DFT results

PBE+D3(BJ) run on InTe [C2/m, no. 12] finished: E_form = -0.27 eV per atom; vs lab value: InTe (I4/mcm): formation enthalpy -0.369 eV/atom (298.15 K, direct synthesis in a calorimetric bomb)
SevenNet-l3i5 (machine-learned potential) run on Co4LuP2 [P4_2/mnm, no. 136] finished: E_form = -0.80 eV per atom
GGA-PBEsol run on Ti3SrO6 [R32, no. 155] finished: E_form = -2.95 eV per atom
DFT-LDA run on Mo3WS8 [Pm, no. 6] (remark: doubtful: it includes the strain energy of another functional's geometry) finished: E_form = -0.88 eV per atom
GGA-PBEsol run on LaKNBr [R3m, no. 160] finished: E_form = -1.42 eV per atom
GGA-PBE run on TlY2P3 [P-6m2, no. 187] (remark: doubtful: it includes the strain energy of another functional's geometry) finished: E_form = -0.77 eV per atom
PET-MAD-S 1.6 (machine-learned potential) run on NiAs-type MoN [P63/mmc] finished: E_form = -0.51 eV per atom; vs lab value: MoN (phase not stated): formation enthalpy -17 kcal/mol
rev-vdW-DF2 run on BiInCu [I4mm, no. 107] finished: E_form = 0.16 eV per atom
GGA-PBEsol run on GeHfO4 [P2_1/m, no. 11] finished: E_form = -2.58 eV per atom
r²SCAN run on AlIn2YN4 [I4/mmm, no. 139] (remark: doubtful: it includes the strain energy of another functional's geometry) finished: E_form = -0.66 eV per atom
DFT-LDA run on ZnCdF4 [Cmmm, no. 65] finished: E_form = -2.39 eV per atom
PBE+U run on VNi2Ba2F12 [P-1, no. 2] finished: E_form = -3.23 eV per atom
rev-vdW-DF2 run on BiPt2Y2Sb [R3m, no. 160] finished: E_form = -1.07 eV per atom
GGA-PBE run on SnGaScMgN4 [Pm, no. 6] (remark: doubtful: it includes the strain energy of another functional's geometry) finished: E_form = -0.61 eV per atom
GGA-PBEsol run on Bi2LiCsO6 [R3, no. 146] finished: E_form = -1.02 eV per atom
GGA-PBE run on AgIn [P4/mmm] finished: E_form = 0.02 eV per atom
PBE+U run on V2CrCoO8 [C2/m, no. 12] finished: E_form = -2.08 eV per atom
SevenNet-l3i5 (machine-learned potential) run on SnNbZrBa3O9 [Amm2, no. 38] finished: E_form = -2.72 eV per atom
GGA-PBEsol run on TiZrTa2O8 [Pmm2, no. 25] finished: E_form = -2.86 eV per atom
PET-OMat-S (machine-learned potential) run on In2Li [P-3m1, no. 164] finished: E_form = -0.19 eV per atom
r2SCAN+rVV10 run on WSnTe4 [P3m1, no. 156] finished: E_form = 0.09 eV per atom
DFT-LDA run on HfNbO4 [Cmmm, no. 65] (remark: doubtful: it includes the strain energy of another functional's geometry) finished: E_form = -3.31 eV per atom
SevenNet-l3i5 (machine-learned potential) run on Mg14SiSb [Amm2] finished: E_form = 0.02 eV per atom
rVV10 run on WSTe [R3m, no. 160] finished: E_form = -0.37 eV per atom
r2SCAN+D3(BJ) run on Mg6S3SeTe2 [P3m1, no. 156] (remark: doubtful: it includes the strain energy of another functional's geometry) finished: E_form = -1.39 eV per atom
PET-MAD-S 1.6 (machine-learned potential) run on Ge2Sn9C [P3m1, no. 156] finished: E_form = 0.43 eV per atom
GGA-PBE run on CrCuO2 [C2/m, no. 12] finished: E_form = -1.46 eV per atom; vs lab value: CrCuO2 (delafossite 3R, R-3m): formation enthalpy -670.8 kJ/mol (powder, 298 K, third-law analysis of literature emf data with measured heat capacity)
DFT-LDA run on ZnFeO2 [P4mm, no. 99] (remark: doubtful) finished: E_form = -1.15 eV per atom
rev-vdW-DF2 run on YCo5 [P6/mmm] (remark: doubtful: it includes the strain energy of another functional's geometry) finished: E_form = -0.11 eV per atom
rev-vdW-DF2 run on ScNaRbCsF6 [P4_2/mmc, no. 131] finished: E_form = -3.43 eV per atom
PET-OMat-S (machine-learned potential) run on Mo2Zr4BN [P-3m1, no. 164] finished: E_form = -0.32 eV per atom
revTPSS run on YGe2 [P6/mmm] (remark: doubtful: it includes the strain energy of another functional's geometry) finished: E_form = -0.64 eV per atom